Computed values

monoclinic Sn2Ge3Si3 (Pm, No. 6) by AM05 -> formation energy from the elements 0.1 eV/atom
Ba3Lu4O9 (R32) by DSH -> theoretical energy gap 6.0 eV [experimental value: Ba3Lu4O9 (R3): band gap 5.64 eV (powder, diffuse reflectance)]
hexagonal CaBi (P63/mmc, No. 194), (0001) in-plane biaxial strain of -0.8% by r²SCAN+SOC (remark: doubtful) -> strain energy per atom 1.126 meV/atom
cubic ScMnRhPt (F-43m, No. 216) by MS2 -> electronic density of states near the Fermi level (within about 0.2 eV) 0.409 states/eV per atom, ⟨vF⟩ 4.394 10⁵ m/s, spin polarisation near the Fermi level 10.61 %, largest local magnetic moment (spin contribution) 4.051 μB